Simulation summary

When LuCu2Tl (Fm-3m) is calculated with PBEsol, the K0 is 100 GPa. We ran PET-MAD-S 1.6 (machine-learned potential) on platinum palladium silicide (PtPdSi) (F-43m, No. 216) (-1.5% [001] uniaxial strain) and found that its lowest zone-centre optic mode frequency (negative when imaginary) is 167.2 cm-1. When ZGP (Pna2_1, No. 33) is calculated with PET-OMat-S+D3(BJ) (machine-learned potential), the cell volume per atom is 19.8 Å3/atom. Measurements on ZnGeP2 (I-42d) find a volume of 20.05 Å³/atom (diffraction). We ran PBEsol on hcp gold (P6_3/mmc, No. 194) and found that its lowest zone-centre optic mode frequency (negative when imaginary) is 41.33 cm-1. When intermetallic NbAg5Sn2 (Pmm2, No. 25) is calculated with r²SCAN, the heat of formation is 0.15 eV per atom. We ran PBE on barium lead tin oxide (Ba2PbSnO6) (I4/m, No. 87) (under an applied pressure of 6 GPa) and found that its hole eff. mass (directional harmonic avg.) is 1.500 m0. When ordered Ga0.5Al0.5As (P3m1, No. 156) is calculated with SevenNet-l3i5+D3(BJ) (machine-learned potential), the isotropic shear modulus μ (Hill approximation) is 27.70 GPa, the Young's modulus (Voigt–Reuss–Hill average) is 73.06 GPa, the C11 is 105.9 GPa, the C12 is 52.01 GPa, the C13 is 39.62 GPa and the C33 is 131.7 GPa. We ran GFN1-xTB (tight binding) on β-silicon nitride (P6_3/m, No. 176) (biaxial ε∥ = -1%, (0001) plane) and found that its calculated energy gap is 5.12 eV. When unstrained Si3N4 (amorphous) is measured, the band gap is 5.0 eV (approximate value). When TaMoS2Se2 (P-6m2) (-2% biaxial strain in the (0001) plane) is calculated with PBE+D3(BJ), the out-of-plane strain normal to (0001) is 0.586 %. When ordered Cd0.5Zn0.5SnO3 (R3, No. 146) is calculated with MACE-MPA-0 (machine-learned potential), the C44 is 17.73 GPa. We ran revPBE on GaGeN2 (P6_3/mmc, No. 194) (remark: doubtful: it includes the strain energy of another functional's geometry) and found that its heat of formation is 0.56 eV per atom. When potassium zinc arsenide (KZn4As3) (P4/mmm, No. 123) is calculated with SCAN, the calculated minimum direct band gap is 0.259 eV. When ZnSn5O6 (Cm) is calculated with HSE06@PBE, the calculated minimum direct band gap is 2.393 eV. We ran PBE on zirconium indium sulfide (Zr2InS3) (P-3m1, No. 164) and found that its average DOS within approximately ±0.2 eV of the Fermi level is 0.478 states/eV per atom. We ran LDA on intermetallic LiCdAuSn (F-43m, No. 216) and found that its heat of formation is -0.31 eV per atom. When PbSi2Ge3 (C222, No. 21) ((010) plane strained biaxially by +3%, remaining dimensions unchanged) is calculated with PBEsol, the average DOS within approximately ±0.4 eV of the Fermi level is 0.103 states/eV per atom. When ordered Cs0.5K0.5SnCl3 (P4/mmm, No. 123) is calculated with PBEsol, the cell volume per atom is 33.2 Å3/atom. When NaVO2S (P4/mmm) (on the lattice of NaTaO2S) is calculated with WC (remark: doubtful), the average DOS within approximately ±0.2 eV of the Fermi level is 0.161 states/eV per atom. When a nanosheet of HfSnSe2S2 (+1.6% in-plane uniaxial strain perpendicular to the shortest lattice vector, other dimensions fixed) is calculated with HSE06, the calculated minimum direct band gap is 1.085 eV. When ordered In0.5Ga0.5Se (P-3m1, No. 164) is calculated with LDA, the lowest zone-centre optic mode frequency (negative when imaginary) is 18.49 cm-1. We ran MACE-MPA-0 (machine-learned potential) on Hf2PtNiSn2 (R3m) (+0.75% biaxial strain in the (0001) plane) and found that its cell volume per atom is 20.5 Å3/atom. We ran MACE-MPA-0 (machine-learned potential) on ordered Ba0.5Sr0.5ZrS3 (P-6m2, No. 187) (remark: without LO-TO splitting) and found that its highest Γ-point phonon frequency is 357 cm-1. When niobium zirconium oxide (Nb3ZrO8) (Cmmm, No. 65) is calculated with r²SCAN, the maximum distance from Zr to its first-shell neighbors is 2.205 angstrom. When InGaAl2N4 (P-42m) is calculated with SevenNet-l3i5+D3(BJ) (machine-learned potential), the C44 is 126.2 GPa. We ran PW91 on ordered Hf0.5Zr0.5N (P4/mmm, No. 123) (biaxial ε∥ = -0.8%, (001) plane) and found that its cell volume per atom is 11.8 Å3/atom. When ordered MgS0.5Se0.5 (R3m, No. 160) is calculated with LDA (remark: doubtful: it includes the strain energy of another functional's geometry), the heat of formation is -1.36 eV per atom. We ran PBE on eta-AuSn4 (Ccce, No. 68) (biaxial ε∥ = +1.6%, (010) plane) (remark: doubtful) and found that its strain energy is 1.646 meV per atom. When stannite-type CuZn2InSe4 is calculated with LDA (remark: doubtful: the gap is so narrow that the bands may be crossed or inverted), the calculated minimum direct band gap is 0.018 eV. We ran PBE on NbMoGe2Si2 (F222, No. 22) (-2.25% [100] uniaxial strain, lateral dimensions fixed) and found that its average DOS within approximately ±0.2 eV of the Fermi level is 0.459 states/eV per atom, its strain energy is 8.636 meV per atom and its σ_uniaxial (tensile > 0) is -8.181 GPa. When TaNbW2 (F-43m) is calculated with PBE, the average DOS within approximately ±0.2 eV of the Fermi level is 0.703 states/eV per atom, the ⟨vF⟩ is 6.788 10⁵ m/s, the isotropic shear modulus μ (Hill approximation) is 74.84 GPa, the Young's modulus (Voigt–Reuss–Hill average) is 203.6 GPa, the C11 is 373.3 GPa and the C12 is 177.1 GPa. When In4AlP2Sb3 (R3m) (+0.75% biaxial strain in the (0001) plane) is calculated with PBEsol, the cell volume per atom is 30.0 Å3/atom. We ran PET-OMAD-S (machine-learned potential) on ordered Hf1.5Ti1.5C2 (P3m1, No. 156) and found that its heat of formation is -0.74 eV per atom.